DFT results

Q: What does HSE12 give for β-oxygen (space group R-3m, rhombohedral)?
A: The net spin moment is 1.00 μB/atom.

Task: estimate the optB86b-vdW result for CrFe2Ni5 (space group I4/mmm) (-3% biaxial strain in the (001) plane) (remark: doubtful).
Answer: net spin moment 0.62 μB/atom

Q: What does WC give for CuAl2-type iron distannide (-2.4% biaxial strain parallel to (001), zero out-of-plane strain)?
A: The net spin moment is 0.43 μB/atom.

Q: What does r2SCAN-L give for orthorhombic PdPt$_4$Fe$_5$ (space group Pmmm, orthorhombic) (under 12 GPa pressure)?
A: The net spin moment is 1.61 μB/atom.

Task: estimate the DFT-PBEsol result for orthorhombic Ni$_3$CoPt$_4$Mn (space group Imm2, orthorhombic) (+2% isotropic strain within the (001) plane).
Answer: net spin moment 0.89 μB/atom

Q: What does DFT-HSE06 give for V4O9 (space group Pnma) (+1% uniaxial strain along [010])?
A: The net spin moment is 0.15 μB/atom.

Q: What does HSEsol give for monoclinic CrLi$_3$H$_6$ (space group C2/m, monoclinic)?
A: The net spin moment is 0.30 μB/atom.

Q: What does DFT (LDA) give for tetragonal CrBaLi$_2$O$_4$ (space group I-42m, tetragonal) (FM configuration)?
A: The net spin moment is 0.25 μB/atom.

Task: estimate the LDA+U result for hexagonal FeGaO$_3$ (gallium ferrite) (space group P6$_3$/mmc, hexagonal) (up-down-up-down spin configuration).
Answer: net spin moment 0.00 μB/atom
When FeGaO3 (orthorhombic Pc2_1n, Pna21) is measured, the saturation moment per atom is 0.09 μB (ceramic, 5 K, vibrating sample magnetometry).

Q: What does r2SCAN-L give for monoclinic Cu$_2$Ni$_8$Fe (space group C2/m, monoclinic)?
A: The net spin moment is 0.67 μB/atom.

Task: estimate the MGGAC result for trigonal Ag$_3$Pt$_4$Ir (space group P3m1, trigonal) (+1.5% isotropic strain within the (0001) plane) (remark: doubtful).
Answer: net spin moment 0.18 μB/atom

Task: estimate the DFT-HSE06 result for monoclinic CuVTe$_2$ (space group P2$_1$/m, monoclinic) (up-down-up-down spin configuration).
Answer: net spin moment 0.02 μB/atom